Simulation summary

According to HSE06 hybrid DFT, Co4 Ir1 Pd2 Pt1 Si4 (#121) (remark: doubtful: it includes the strain energy of another functional's geometry) has a ΔHf of -0.32 eV/atom.

At the r2SCAN meta-GGA level, Mn3CuFe2Ge6 (C2/m) shows a ΔHf of -0.01 eV/atom.

At the PET-OMat-S (machine-learned potential) level, Al3 Fe4 Si1 (#123) shows a ΔHf of -0.39 eV/atom.

According to SCAN0, As1 Ir1 Te1 (#198) has a median optical transition energy E_med of 5.227 eV.

At the revM06 level, the point defect Co_Mg in ilmenite-type MgGeO3 (#148) (25% Co substitution) shows a theoretical largest spacing between adjacent energy levels near the Fermi level of 7.202 eV, a theoretical energy of the lowest unoccupied state relative to the highest occupied state of 7.202 eV, a total magnetic moment per cell of 3 μ_B and a largest on-site spin moment of 2.767 μ_B. As measured, undoped MgGeO3 (Pbca) has an optical gap of 5.68 eV (polycrystal, 295 K, diffuse reflectance).

At the r2SCAN meta-GGA level, the point defect P_S in S2 Sc4 Zn1 (#11) (on 1 of 8 sublattice sites) shows a unit cell dimension a of 3.670 angstrom, a lattice parameter b of 12.57 angstrom, a c lattice constant of 6.248 angstrom, an average of the 6 shortest interatomic distances from the doping site of 2.552 angstrom and a ΔV_atom/V_atom of 0.596 %.

At the DFT-LDA level, a 2D sheet of Ga2 In1 Se2 Te1 (#8) (2-layer slab) (remark: doubtful) shows an electron affinity of 4.31 eV.

At the HSE06 hybrid DFT level, S substituting for O (5-fold site) in Ba4Ta2O9 (P63/m) (1 in 18) shows a theoretical largest spacing between adjacent energy levels near the Fermi level of 4.352 eV and a theoretical energy of the lowest unoccupied state relative to the highest occupied state of 4.352 eV.

At the rMS-RPBEl level, a (100) slab of Al3 Ir1 La1 (t ≈ 9 Å, outermost Al atoms replaced with Ge) (remark: doubtful) shows a DOS within ~0.2 eV of EF of 0.626 states/eV per atom.

According to HSE06 hybrid DFT, the point defect Ge_Al (12-fold site) in Al5 Pt1 Ti1 (#123) (on 1 of 20 sublattice sites) has a DOS within ~0.4 eV of EF of 0.364 states/eV per atom.

According to HSE06 hybrid DFT, B2 Co1 Fe2 Pt1 (#42) has a DOS within ~0.4 eV of EF of 0.294 states/eV per atom, a spin polarisation in the vicinity of the Fermi level of -38.70 % and a largest on-site spin moment of 2.849 μ_B.

At the TM level, Cr2NiB2 (Immm) shows a DOS within ~0.2 eV of EF of 0.564 states/eV per atom.

According to r2SCAN meta-GGA, the neutral point defect V_Sb in Pt5 Sb1 Sn1 (#123) (supercell size: 28 atoms, reference: pure elements) has an E_form of 2.94 eV.

According to r2SCAN meta-GGA, Al4 Co5 Ge1 (#123) has a DOS within ~0.4 eV of EF of 0.338 states/eV per atom, a spin polarisation in the vicinity of the Fermi level of 32.99 % and a largest on-site spin moment of 0.755 μ_B.

At the DFT (PBEsol) level, the (11-20) surface of In4N3As (P3m1) (5.5 Å film) shows an electron affinity of 4.74 eV.

According to HSE06 hybrid DFT, TaNb2WP4 (Pmm2) has a DOS within ~0.4 eV of EF of 0.280 states/eV per atom.